First-principles data

compound  symmetry  case  method  remark  result  experiment
FeSi  Pm-3m  -  r²SCAN  -  avg. Fermi velocity vF 1.376 10⁵ m/s; G_Hill 130.3 GPa; VRH-averaged elastic modulus E 336.5 GPa; elastic stiffness c11 492.3 GPa; elastic stiffness c12 157.4 GPa; elastic stiffness c44 110.0 GPa  FeSi (P213): shear modulus 116.5 GPa (ultrasonic interferometry with synchrotron X-rays), Young's modulus 312 GPa (polycrystal, 273 K, flexural resonance)
CdLaAuGa  F-43m  -  MS-PBEl  doubtful  avg. Fermi velocity vF 8.773 10⁵ m/s  -
InSn  Pmmn  -  PBEsol  doubtful  avg. Fermi velocity vF 9.545 10⁵ m/s  -
cubic TaVMoRu  F-43m  -  PBEsol  doubtful  avg. Fermi velocity vF 3.062 10⁵ m/s  -
tetragonal AuB  P4/nmm  cell parameters taken from IrB  AM05  doubtful  avg. Fermi velocity vF 6.134 10⁵ m/s  -
orthorhombic Y2InSi  Amm2  -  r²SCAN  doubtful  avg. Fermi velocity vF 3.669 10⁵ m/s  -
trigonal AuPbAs  P3m1  cell parameters taken from AuSbAs  PBEsol  doubtful  avg. Fermi velocity vF 9.845 10⁵ m/s  -
tetragonal Ir2ZnGe  P4/mmm  -  LDA  doubtful  avg. Fermi velocity vF 3.559 10⁵ m/s  -